DFT results

FeCoNi2 [I4/mmm] | PBEsol+DMFT | computed E_gap: 0.00 eV
niobium tungsten molybdenum sulfide NbW2MoS8 [P3m1], +2.4% strain along the [1-100] axis, no transverse cell relaxation | HSE12 | computed E_gap: 0.00 eV
cesium lead mercury chloride Cs2PbHgCl6 [P4/mmm], P4/mmm site ordering, fraction of unlike pairs = 67% | HSE06 | computed E_gap: 1.63 eV
LuBiC3N6 [R3] | r²SCAN | atomic volume: 16.3 Å³/atom
Cs2CoSeSF [Cm] | WC (remark: doubtful: it includes the strain energy of another functional's geometry) | E_f: -1.24 eV/atom
CuAgB2Se4 [I-4], +1.5% biaxial (001) strain at constant perpendicular cell length | HSE06 | avg. NN distance rNN: 2.211 Å | d_min(Cu–first shell): 2.517 Å | distance from copper to the furthest atom in its first coordination sphere: 2.517 Å
NiSbSn [R-3m] | LDA | atomic volume: 19.8 Å³/atom
MoP [P63/mmc] | PBEsol | atomic volume: 14.1 Å³/atom; vs experimental value: MoP (P-6m2): volume = 14.35 Å³/atom (diffraction)
InB2P3 [P63/m] | HSE06 (remark: doubtful: it includes the strain energy of another functional's geometry) | E_f: 0.16 eV/atom
Pb2Mg2SSe3 [P4mm] | BEEF-vdW | conduction-band effective mass: 0.51 m_e
Ca-Ag-Ga compound Ca2Ag3Ga [R-3m] | r²SCAN | D(E) averaged from about 0.2 eV below to about 0.2 eV above EF: 0.533 states/eV per atom | shear modulus (VRH average): 24.30 GPa | modulus of elasticity (Hill average): 64.36 GPa | elastic constant C11: 106.1 GPa | elastic constant C12: 46.95 GPa | elastic constant C13: 38.23 GPa
lead mercury sulfide Pb5HgS6 [C2/m], (001) in-plane biaxial strain of +1.6% | HSE06 | computed E_gap: 1.07 eV
BaNb2O6 [Pmma] | GAM | median optical transition energy: 5.512 eV
Sc-Co-In compound Sc2Co3In [P63/mmc] | r²SCAN | D(E) averaged from about 0.4 eV below to about 0.4 eV above EF: 0.629 states/eV per atom | spin polarization ratio near the Fermi energy: -21.49 % | shear modulus (VRH average): 32.45 GPa | modulus of elasticity (Hill average): 88.81 GPa | elastic constant C11: 206.4 GPa | elastic constant C12: 71.89 GPa
Ga3AlPAs3 [P3m1], (10-10) in-plane biaxial strain of +2% | r²SCAN | hole eff. mass (directional harmonic avg.): 0.186 m_e | strain energy per atom: 8.873 meV atom⁻¹ | mean biaxial stress (tension positive): 3.191 GPa
strontium tantalum oxide SrTa2O6 [P-31m], +2.4% biaxial (10-10) strain at constant perpendicular cell length | r²SCAN (remark: doubtful) | conduction-band effective mass: 2.75 m_e
CdAg3 [Cmcm] | PBEsol+D3(BJ) (remark: doubtful: it includes the strain energy of another functional's geometry) | relative total energy (Pm-3m phase taken as zero): 13.33 meV atom⁻¹
Li2BeSiTe4 [P1] | PBEsol | computed E_gap: 0.51 eV
tin platinum sulfide SnPtS4 [Imma], in the unit cell of SnPtSe4 | PBEsol | conduction-band effective mass: 0.54 m_e
niobium boride Nb3B4 [Immm] | PBEsol+DMFT | largest screened d-shell local moment in the paramagnetic phase: 0.056 μB | largest unscreened (instantaneous) d-shell local moment: 1.683 μB | quasiparticle mass enhancement: 1.066
Ni-Co-Ag compound NiCo6Ag [P4/mmm], 3 GPa | EAM (force field) | atomic volume: 11.8 Å³/atom
MgPt5Al2 [I4/mmm] | PBEsol | atomic volume: 14.7 Å³/atom
Ga5PAs4 [Imm2], +3% biaxial strain in the (001) plane, other dimensions held | r²SCAN | strain energy per atom: 19.78 meV atom⁻¹ | mean biaxial stress (tension positive): 4.552 GPa
Cd2Mg3S3Se2 [Imm2], (010) in-plane biaxial strain of -0.8% | HSE06 | computed E_gap: 2.81 eV